Calculated properties

formula  space group  case  method  remark  result  expt.
Ni5Al3  Cmmm  +3% biaxial strain in the (010) plane, other dimensions held  EAM (force field)  without LO-TO splitting  maximum zone-center phonon frequency (no LO-TO splitting) 369 cm-1  -
Al4Zn2PdNiEu2  Amm2, No. 38  -  DFT-PBEsol  -  atomic volume 18.5 A^3/atom  -
Be3Zn3S5Se  P3m1  -  DFT-r2SCAN  -  total (electronic + ionic) dielectric constant 8.2  -
Ga6HfZr  P4/mmm, No. 123  -  DFT-HSE06  -  atomic volume 17.1 A^3/atom  -
Sn2Ge2S3Se  Cm  +2% biaxial strain in the (001) plane  DFT-PBEsol  -  lowest optical phonon frequency at Γ (imaginary shown as negative) 52.39 cm-1  -
marcasite-type FeSe2  -  +3% biaxial strain in the (010) plane, other dimensions held  DFT-HSE06  -  calculated min. direct gap 2.075 eV  -
BeMgCsBr5  P1, No. 1  -  DFT-r2SCAN  -  calculated VBM–CBM gap 5.08 eV  -
MoSrF6  P312, No. 149  +0.8% biaxial strain in the (11-20) plane  DFT-PBEsol  -  largest atomic spin magnetic moment 1.233 μB; strain energy 0.199 meV atom⁻¹; average in-plane normal stress (+ tensile, − compressive) 0.257 GPa  -
Ga3Al2AsP4  Imm2  -  DFT-PBEsol  doubtful  average electron effective mass 0.35 mₑ  -
AlGa6P3Sb4  R3m, No. 160  -  HISS  -  calculated VBM–CBM gap 0.24 eV  -
In2Au  Fm-3m, No. 225  +0.75% uniaxial strain along [110]  DFT-r2SCAN  -  atomic volume 23.7 A^3/atom  unstrained In2Au (Fm-3m): volume = 22.91 Å³/atom (diffraction)
TiSc2O  Cmmm, No. 65  -  r²SCAN+rVV10  -  atomic volume 16.0 A^3/atom  -
antifluorite Rb2O  Fm-3m  -  PBE0  -  calculated VBM–CBM gap 3.50 eV  -
SnS2  P42/nmc  -  r²SCAN+rVV10  -  calculated VBM–CBM gap 1.38 eV  SnS2 (P-3m1): band gap = 2.2 eV (298 K, direct)
Ta2YLaO8  P2, No. 3  +2.4% biaxial strain in the (001) plane  DFT-HSE06  -  calculated VBM–CBM gap 5.59 eV  -
LuSc3GaN5  R3m  -  DFT-r2SCAN  -  mh* (harmonic average over directions) 0.586 mₑ  -